Simulation summary

At the HSE06 level, ordered Mg0.4Zn0.6Se (space group R3m) (at the lattice parameters of Mg2Zn3S5) shows a calculated electronic band gap of 3.32 eV. According to HSEsol, CoNi3Pd2 (space group P3m1) has a calculated electronic band gap of 0.00 eV. At the HSE06+D3(BJ) level, MgAl2Se4 (space group P-42m) shows a calculated electronic band gap of 3.17 eV. According to rMS-RPBEl, HfSn3O8 (space group P-4m2) (uniaxial strain ε = -0.5% along [001]) has a calculated electronic band gap of 2.42 eV. According to HSE06, kesterite-type Cu2ZnGeTe4 (under biaxial strain of +0.5% in the (110) plane) has a calculated electronic band gap of 0.69 eV. According to GGA-PBEsol, HgCd4STe4 (space group R3m) (on the lattice of HgZn4STe4) has a calculated electronic band gap of 0.00 eV. According to LDA, SnBrI3 (space group P2_1) (at p = 2 GPa) has a calculated electronic band gap of 1.30 eV. At the r²SCAN level, CdPb2SnTe4 (space group P2/m) (at the lattice parameters of MgPb2SnTe4) shows a calculated electronic band gap of 0.00 eV. According to GLLB-SC, YSH (space group P6_3/mmc) (under biaxial strain of -1% in the (11-20) plane) has a calculated electronic band gap of 3.73 eV. At the r²SCAN+D4+SOC level, phi-AgIn2 (space group I4/mcm) shows a calculated electronic band gap of 0.00 eV. In the lab, AgIn2 (I4/mcm) shows a band gap of 0 eV (C16, a metal, no gap). According to N12-SX, NiC2N2SeS (space group Cm) has a calculated electronic band gap of 2.27 eV. According to GW (G0W0@HSE06), KLi2F3 (space group Immm) (-1.6% biaxial strain in the (010) plane) has a calculated electronic band gap of 11.97 eV. According to HSE06, In4N2PSb (space group P3m1) has a calculated electronic band gap of 0.00 eV. At the AM05 level, NaInS2 (space group P3m1) shows a calculated electronic band gap of 1.81 eV. In experiments on NaInS2 (R-3m), the band gap is 2.3 eV. At the vdW-DF2 level, WRu (space group Pmma) (at the lattice parameters of WPt) shows a calculated electronic band gap of 0.00 eV. Experimentally, unstrained WRu (phase not stated) has a band gap of 0 eV (a metal, no gap). At the HSE06+D3(BJ) level, Sb2S3 (space group P-1) shows a calculated electronic band gap of 2.36 eV. As measured, Sb2S3 (orthorhombic stibnite, Pnma) has a band gap of 1.7 eV (single crystal, optical absorption).